Calculated properties

lithium magnesium hafnium nitride Li2Mg4Hf9N14 in P-3m1, wavelength: 633, thickness: 10
functional: r²SCAN
ΔR between polarizations at 633 nm: 87 points

ErSc3O6 in Ibca
functional: GGA-PBEsol
theoretical density: 5.37 g/cm³

Rb2AgNbS4 in Fddd
functional: r2SCAN+rVV10
ΔHf: -1.19 eV per atom

thorium pyrophosphate (ThP2O7) in P2_12_12_1
functional: r²SCAN
mean atomic volume: 17.4 Å³ per atom

intermetallic LaTlPb2 in P4/mmm
functional: r²SCAN
magnetization M: 0.00 Bohr magnetons per atom

pyrite-type osmium disulfide in Pa-3
functional: r2SCAN, of the electrons alone, at long wavelengths
refractive index: 3.830
double refraction: 0.000

NaLa2TaO6 in P21/c
functional: r²SCAN
magnetization M: 0.00 Bohr magnetons per atom

ZnSiTe3 in C222_1
functional: G0W0 with spin-orbit coupling
calculated band gap Eg: 1.63 eV

lead bromochloride (PbBrCl) in Pnma
functional: r2SCAN, of the electrons alone, at long wavelengths
double refraction: 0.062
refractive index: 2.330

Pb6Sn(CO3)7 in R3
functional: r2SCAN, static, by perturbation theory
zero-frequency second-order non-linear optical coefficient d of the powder: 5.70 pm/V
static-limit second-order nonlinear coefficient d for identical polarisations at the optimum orientation: 8.53 pm/V

silver copper zirconium selenide AgCuZrSe3 in Pmma
functional: r²SCAN
calculated min. direct gap: 0.07 eV

rock-salt lanthanum monotelluride
functional: r²SCAN
room-temperature resistivity: 29.5 μΩ-cm
experimental value: resistivity 50 μΩ cm (NaCl type)

TiTaB4 in P6/mmm
functional: r²SCAN
root-mean-square Fermi speed ⟨v_F²⟩^(1/2): 8.72 10⁵ m/s

ytterbium cobalt hydride YbCoH3 in Pm-3m
functional: r²SCAN
ΔHf: -0.53 eV per atom

SmBi(AsO4)2 in I-4
functional: r²SCAN
theoretical density: 7.07 g/cm³
decomposition energy ΔEd (compound minus competing phases): 0 meV/atom

CuCo2S4 in Fd-3m
functional: phonons alone in r2SCAN, at 300 K
electron mean free path λ at 300 K (r2SCAN): 2.4 nm

Cs2GeBr2F4 in I4/mmm
functional: GGA-PBEsol
theoretical density: 4.36 g/cm³

bismuth scandium fluoride BiScF6 in R-3
functional: r²SCAN
mean atomic volume: 17.6 Å³ per atom

bismuth telluroiodide (BiTeI) in Pnma
functional: r2SCAN+rVV10
min. optical phonon freq. (Γ point): 19 1/cm
top of the phonon spectrum at Γ with the LO–TO correction applied: 153 1/cm
average frequency of the IR-active modes: 49 1/cm

titanium aluminum nitride Ti36Al20N21 in P3m1
functional: r²SCAN
magnetization M: 0.00 Bohr magnetons per atom

CdSbS2Br in C2/m
functional: r2SCAN+D4
mean atomic volume: 24.7 Å³ per atom
experimental value: volume 24.56 Å³/atom (293 K, diffraction)

SeIBr in Cm, gap: HSE06, wavelength: 589, thickness: 500
functional: r2SCAN with independent particles and HSE06's gap, where absorption reaches 1 per μm
optical absorption edge taken at α = 1 μm⁻¹: 1.52 eV

intermetallic Nb6SnBi in Pm-3, (211)-oriented surface
functional: GGA-PBEsol
surface energy: 2.02 J m-2

LiSbS2 in Cmc2_1
functional: r2SCAN+rVV10
theoretical density: 3.62 g/cm³
atomisation energy per atom: 3.39 eV per atom